First-principles data

formula; symmetry; case; functional; remark; result; expt.
Ba3Ti2S6; #139; +0.5% biaxial strain in the (001) plane; GGA-PBEsol; without LO-TO splitting; ω_max(Γ) 390 cm-1; -
Cd2Si2AsN3; #5; -; HISS; -; hole eff. mass (directional harmonic avg.) 0.651 m_e; -
AgSCO3F3; #148; -; PBEsol+D3; doubtful: it includes the strain energy of another functional's geometry; formation enthalpy -1.28 eV/atom; -
Mg2Zn4S3Se3; #10; -; GGA-PBEsol; -; formation enthalpy -0.74 eV/atom; -
CsK2Rb2F5; #12; -; r²SCAN; -; "lowest zone-center optical phonon frequency (negative if imaginary) 47.90 cm-1; average electronic part of the relative permittivity 2.066; long-wavelength index of refraction (isotropic average) 1.438"; -
Ti2NiAl9; #2; -; r²SCAN; -; "DOS within ~0.4 eV of E_F 0.441 states/eV per atom; Voigt–Reuss–Hill shear modulus 53.77 GPa; Hill-averaged Young's modulus 138.4 GPa; highest zone-center phonon frequency of the computed cell 424.8 cm-1; ν (Hill average) 0.287; polycrystalline longitudinal sound velocity 7.074 km/s"; -
B2Cl3I3; Pm; -; MGGAC; -; average electron effective mass 2.78 m_e; -
K2NiF4-type Ca2SiO4; I4/mmm; -; WC; without LO-TO splitting; ω_max(Γ) 756 cm-1; -
TaNbCo; #69; -; TM; doubtful: it includes the strain energy of another functional's geometry; formation enthalpy -0.21 eV/atom; -
MgHg3S2Te2; Amm2; -; LAK; -; theoretical band gap E_g 0.18 eV; -
NiSi2; Fm-3m; +1% uniaxial strain along [110]; GFN1-xTB (tight binding); -; cell volume per atom 15.0 Å³/atom; unstrained NiSi2 (Fm-3m): volume 13.17 Å³/atom (diffraction)
Sr4Cl3FAt4; #121; -; r²SCAN+D3(BJ); -; average electron effective mass 0.27 m_e; -
AgAl4; #139; -; PET-OMat-S (machine-learned potential); -; cell volume per atom 16.7 Å³/atom; -
Hg3ZnTe4; #6; -3.6% uniaxial strain along [100]; Stillinger-Weber (force field); -; cell volume per atom 31.8 Å³/atom; -
NbSi; Pm-3m; -; RPA@r²SCAN; -; formation enthalpy -0.14 eV/atom; -
IBrCl2; #2; at 4 GPa; r²SCAN+D3(BJ); -; lowest zone-center optical phonon frequency (negative if imaginary) 57.26 cm-1; -
FeAuNi; #107; -; HSE; -; net magnetization 1.37 μB/atom; -
delta-Al3Ni2; -; -; MEAM (force field); -; cell volume per atom 14.0 Å³/atom; -
MgIr2Sn2; P-3m1; -; HISS; -; lowest zone-center optical phonon frequency (negative if imaginary) 86.91 cm-1; -
CaNiZnAl2; #107; -; HSE; -; lowest zone-center optical phonon frequency (negative if imaginary) 119.8 cm-1; -
Nb4N2SnS; P-6m2; -; GGA-PBEsol; -; formation enthalpy -0.90 eV/atom; -
Sc2VPO8; #119; -; GGA-PBEsol; -; cell volume per atom 11.1 Å³/atom; -
NiGa2Se4; #121; -; r²SCAN; doubtful: so small a gap may close between the k-points; theoretical band gap E_g 0.03 eV; -
Pt3Al; Pm-3m; -1.6% biaxial strain in the (110) plane; CHGNet 0.3.0 (machine-learned potential); -; "elastic strain energy 3.548 meV/atom; average in-plane stress (tensile positive) -2.333 GPa"; -
VFeF6; #148; -; optB88-vdW; -; "DOS within ~0.2 eV of E_F 0.618 states/eV per atom; spin polarization P close to the Fermi level -100 %; maximum local spin moment 3.854 μB"; -
MgAg2SnS4; #111; -; GGA-PBEsol; -; theoretical lowest direct bandgap 0.415 eV; -
CsInW2O8; #164; -1% biaxial strain in the (10-10) plane; WC; -; "elastic strain energy 0.616 meV/atom; average in-plane stress (tensile positive) -0.462 GPa"; -
Y2ScInN4; #25; -3.6% uniaxial strain along [001]; r²SCAN; -; "first-shell Y bond distance (max.) 2.424 Å; ⟨ε_⊥⟩ 0.811 %"; -
CrCo2Ni2; C2/m; -; r²SCAN; doubtful; cell volume per atom 11.0 Å³/atom; -
CaCd2Sb2; #164; at 8 GPa; r²SCAN; -; theoretical lowest direct bandgap 0.926 eV; -
Na3InI2Cl4; P-1; +2% biaxial strain in the (001) plane; r²SCAN; -; "elastic strain energy 2.144 meV/atom; average in-plane stress (tensile positive) 0.567 GPa"; -
Mg2LaZn4; #139; -; r²SCAN+rVV10+SOC; -; formation enthalpy -0.24 eV/atom; -